Computed values

Compound	Symmetry	System	Method	Result	experimental value
TiAl4	R-3m	(11-20) face, 7.3 Å thick layer	DFT (PBEsol)	E_vac − E_F 3.8 eV	-
ordered Sc0.5Al0.5N	R-3m	neutral vacant Al site, 28-atom host supercell, chemical potentials taken from the elemental phases	DFT (PBE)	formation energy E_f 7.5 eV	-
GaAlNAs	R3m	(11-20) face, 3.5 Å thick layer	DFT (PBE)	calculated band gap E_g 2.2 eV	-
ordered Ge0.8Si0.2	C2/m	(1 0 0) face, d_slab = 17.2 Å, hydrogen termination	DFT-LDA	calculated band gap E_g 0.7 eV	bulk Ge0.8Si0.2 (diamond, random alloy, Fd-3m): band gap 0.85 eV (300 K)